{"formula": "MgAg2GeO4", "sg": "I-4", "xc": "r2SCAN+D3(BJ)-ATM", "calculated widest gap near the Fermi level [eV]": 0.819, "calculated gap between filled and empty levels [eV]": 0.819}
{"formula": "AsS2", "sg": "#4", "case": "Fe_{S} defect (site 4 of 8), 1 in every 16 substituted", "xc": "DFT-HSE06", "calculated widest gap near the Fermi level [eV]": 1.153, "calculated gap between filled and empty levels [eV]": 1.153, "net spin moment of the cell [μB]": 2, "largest spin moment on one atom [μB]": 2.692}
{"formula": "RaCuB2O5", "sg": "#5", "xc": "LMBJ", "remark": "doubtful", "calculated widest gap near the Fermi level [eV]": 3.468}
{"formula": "In3GaP4", "sg": "#115", "case": "Pb_{Ga} defect, 1 in every 4 substituted", "xc": "DFT-r2SCAN", "calculated widest gap near the Fermi level [eV]": 0.512, "calculated gap between filled and empty levels [eV]": 0.000, "measured": "In0.75Ga0.25P (P63mc): band gap 1.6 eV (nanostructure, 10 K, photoluminescence assigned to band-to-band emission)"}
{"formula": "Sb4SSe3Te2", "sg": "#8", "xc": "SG4", "calculated widest gap near the Fermi level [eV]": 0.306, "calculated gap between filled and empty levels [eV]": 0.306}
{"formula": "YTiSi2O7", "sg": "#5", "xc": "DFT-HSE06", "calculated widest gap near the Fermi level [eV]": 3.264, "calculated gap between filled and empty levels [eV]": 3.264, "largest spin moment on one atom [μB]": 0.783}
{"formula": "Hf3TiO8", "sg": "#6", "case": "Zr_{Hf} defect (site 3 of 3), 1 in every 12 substituted", "xc": "PBE0", "calculated widest gap near the Fermi level [eV]": 4.740, "calculated gap between filled and empty levels [eV]": 4.740}
{"formula": "In4Ga2Te3Se3", "sg": "#156", "case": "neutral v_{Se} defect (site 1 of 3), 36-site supercell", "xc": "r2SCAN+rVV10", "calculated widest gap near the Fermi level [eV]": 0.370, "calculated gap between filled and empty levels [eV]": 0.370}
{"formula": "CaAl2SiO6", "sg": "#9", "case": "Ni_{Al} defect (6-fold site), 1 in every 8 substituted", "xc": "HISS", "remark": "doubtful", "calculated widest gap near the Fermi level [eV]": 3.184}
{"formula": "AgHg2AlSe4", "sg": "#121", "xc": "DD-RSH-CAM", "calculated widest gap near the Fermi level [eV]": 1.153, "calculated gap between filled and empty levels [eV]": 1.153}
{"formula": "ZrSi3O8", "sg": "#65", "xc": "GW (G0W0@HSE06)", "calculated widest gap near the Fermi level [eV]": 5.631, "calculated gap between filled and empty levels [eV]": 5.631}
{"formula": "WMoS2Te2", "case": "neutral v_{W} defect in a sheet, 36-site supercell", "xc": "HSE12s", "remark": "doubtful", "calculated widest gap near the Fermi level [eV]": 0.451}
{"formula": "orthorhombic Cu3AsS4", "xc": "DFT-HSE06", "calculated widest gap near the Fermi level [eV]": 1.032, "calculated gap between filled and empty levels [eV]": 0.976, "measured": "band gap 1.24 eV"}
{"formula": "BaAg2SnSe3Te", "sg": "P1", "case": "Zn substituting for Ag (site 1 of 2), 1 in 8", "xc": "DFT-HSE06", "remark": "doubtful", "calculated widest gap near the Fermi level [eV]": 0.914}
{"formula": "La2ZnPtO6", "sg": "C2/m", "case": "Ga substituting for Zn, 1 in 4", "xc": "DFT-HSE06", "remark": "doubtful", "calculated widest gap near the Fermi level [eV]": 1.866, "net spin moment of the cell [μB]": 1, "largest spin moment on one atom [μB]": 0.289}
{"formula": "MgMn2P2O8F2", "sg": "#1", "case": "neutral v_{F} defect (next to 1 Mg and 1 Mn), 30-site supercell", "xc": "DFT (LDA)", "calculated widest gap near the Fermi level [eV]": 0.212, "calculated gap between filled and empty levels [eV]": 0.212}
{"formula": "stannite-type Cu2CdSiTe4", "case": "Ga_{Cd} defect, 1 in every 4 substituted", "xc": "DFT-HSE06", "calculated widest gap near the Fermi level [eV]": 0.222, "calculated gap between filled and empty levels [eV]": 0.000}
{"formula": "half-Heusler VCoGe", "xc": "RS-DDH", "calculated widest gap near the Fermi level [eV]": 1.106, "calculated gap between filled and empty levels [eV]": 1.106}
{"formula": "K2RuO2F4", "sg": "C2/m", "case": "N substituting for O, 1 in 8", "xc": "HSE12", "calculated widest gap near the Fermi level [eV]": 2.844, "calculated gap between filled and empty levels [eV]": 2.844, "net spin moment of the cell [μB]": 1, "largest spin moment on one atom [μB]": 0.458}
{"formula": "SnGe7SeTe7", "sg": "#1", "case": "Bi_{Ge} defect (site 4 of 7), 1 in every 14 substituted", "xc": "DFT-HSE06", "remark": "doubtful: the cell isn't fully relaxed", "calculated widest gap near the Fermi level [eV]": 0.362, "calculated gap between filled and empty levels [eV]": 0.000}
{"formula": "CaBi2ZrO6", "sg": "#146", "xc": "DFT-HSE06", "calculated widest gap near the Fermi level [eV]": 4.414, "calculated gap between filled and empty levels [eV]": 4.414}
{"formula": "W3MoS2Se6", "sg": "P-6m2", "xc": "optB86b-vdW", "calculated widest gap near the Fermi level [eV]": 0.732, "calculated gap between filled and empty levels [eV]": 0.732}
{"formula": "CsLiHgSe2", "sg": "#67", "xc": "DFT-HSE06", "calculated widest gap near the Fermi level [eV]": 2.934, "calculated gap between filled and empty levels [eV]": 2.934}
{"formula": "Y3Sc2In2N7", "sg": "#160", "case": "neutral In_{Sc} defect (site 1 of 2), 42-site supercell", "xc": "r2SCAN0", "calculated widest gap near the Fermi level [eV]": 3.256, "calculated gap between filled and empty levels [eV]": 3.256}